Ag$_{2}$Pt$_{3}$ (P$\bar{3}$m1, no. 164) was studied in PET-MAD-S 1.6 (machine-learned potential), where its volume equals 16 Å³/atom.

CN (Pnnm, no. 58) (-0.5% biaxial strain in the (010) plane) was studied in PBEsol, where its softest optical mode frequency at q = 0 (negative if unstable) equals 298.7 cm⁻¹, its average lattice thermal conductivity at 300 K equals 497.9 W/m-K and its Tr(κ$_{L}$)/3 at 300 K with zero isotopic mass variance equals 508.2 W/m-K.

Within r²SCAN, ZnFe$_{2}$MnN (P4/mmm, no. 123) (+2% biaxial strain in the (110) plane) (remark: doubtful: two programs disagree under PBEsol) is found to have a d$_{max}$ from N to its first coordination shell of 2.049 Å.

ordered Cd$_{0.8}$Hg$_{0.2}$S (I$\bar{4}$, no. 82) was studied in r²SCAN, where its hole effective mass (harmonic mean over directions) equals 0.301 m0.

Within LDA, rock-salt lead(II) telluride is found to have a volume of 33 Å³/atom. In the lab, it shows a volume of 33.73 Å³/atom (diffraction).

Within r²SCAN, Y2Hf2GeSi (P4mm) (on the lattice of Y2Ti2GeSi) is found to have a mean nearest-neighbour distance of 2.856 Å and a mean Hf-site bond distance (CN = 8) of 2.845 Å.

Within r²SCAN, cubic strontium fluoride (started as Pnma) is found to have a bulk modulus B$_{0}$ of 76 GPa. When it is measured, the bulk modulus is 71.4 GPa (at 298 K, by ultrasonic pulse superposition, on a single crystal).

NiRuTaW (Pmmm, no. 47) was studied in SCAN, where its formation energy per atom equals -0.1 eV per atom.

MoNb$_{2}$HfO$_{6}$ (R3, no. 146) (on the lattice of HfV2MoO6) was studied in PBEsol (remark: doubtful: the cells may be in different spin or electronic states, so their differences needn't come from the stated change), where its softest optical mode frequency at q = 0 (negative if unstable) equals -192.3 cm⁻¹.

Within r2SCAN+D3(BJ)-ATM, CuYSe$_{2}$ (C2/m, no. 12) is found to have a calculated energy band gap of 1.4 eV.

Within optB88-vdW, RbGeSbBr$_{6}$ (P312, no. 149) (remark: doubtful: it relaxed to a cell whose proportions differ from the given one's by over 8%) is found to have a C13 of 10.57 GPa, a C33 of 14.42 GPa, a C44 of 6.11 GPa, a ν (Hill average) of 0.365, a polycrystalline P-wave velocity of 2.353 km/s and a transverse wave speed c$_{T}$ in a polycrystalline solid of 1.086 km/s.

Within HSE06, Sr4CaCdO6 (C2/m) is found to have a formation energy per atom of -2.5 eV per atom.

Within PBEsol, ordered InP$_{0.2}$Sb$_{0.8}$ (R3m, no. 160) is found to have an electronic density of states near the Fermi level (within about 0.2 eV) of 0.047 states/eV per atom, a Voigt–Reuss–Hill shear modulus of 21.38 GPa, an isotropic Young's modulus in the Voigt–Reuss–Hill (VRH) scheme of 55.50 GPa, a C11 of 77.54 GPa, a C12 of 31.74 GPa and a C13 of 27.11 GPa.

Within LDA, Al$_{7}$Ru (Cmmm, no. 65) is found to have a calculated energy band gap of 0.0 eV.

Within vdW-DF3-opt2, PtHf$_{2}$S$_{3}$Se$_{3}$ (P3m1, no. 156) (remark: doubtful: the gap is so narrow that the bands may be inverted) is found to have an electron effective mass of 0.42 m0.

NaTe (P$\bar{1}$, no. 2) was studied in HSE06, where its calculated direct gap E$_{g}$,dir equals 1.466 eV.

Within HSE06, Cu$_{4}$RhMo (F$\bar{4}$3m, no. 216) is found to have a formation energy per atom of 0.2 eV per atom.

titanium trialuminide (TiAl$_{3}$) (Pm$\bar{3}$m, no. 221) (at 12 GPa) was studied in HISS, where its softest optical mode frequency at q = 0 (negative if unstable) equals 317.6 cm⁻¹.

zinc-blende CdS (F-43m) was studied in AFQMC, where its bulk modulus B$_{0}$ equals 63 GPa. In the lab, CdS (greenockite, P63mc) shows a bulk modulus of 60.7 GPa (single crystal, 298 K, adiabatic, constant electric field).

ordered AlP$_{0.5}$Sb$_{0.5}$ (R3m, no. 160) was studied in r2SCAN+rVV10, where its calculated direct gap E$_{g}$,dir equals 0.942 eV.

GaCu$_{2}$CaSi (I4mm, no. 107) was studied in HSE06, where its formation energy per atom equals -0.3 eV per atom.

Within GFN1-xTB (tight binding), ordered Sn$_{0.5}$Ge$_{0.5}$ (P3m1, no. 156) (-0.75% biaxial strain in the (11-20) plane) is found to have a total energy per atom referenced to zero strain of 0.836 meV atom⁻¹ and a direction-averaged in-plane stress σ$_{ip}$ (positive for tension) of -0.685 GPa.

AuCuBa$_{2}$O$_{4}$ (P4/mmm, no. 123) was studied in r²SCAN (remark: doubtful), where its magnetic moment equals 0.1 Bohr magnetons per atom.

Within PET-MAD-S 1.6 (machine-learned potential), AuHgPd$_{2}$Sc$_{2}$ (Amm2, no. 38) is found to have a softest optical mode frequency at q = 0 (negative if unstable) of 24.56 cm⁻¹.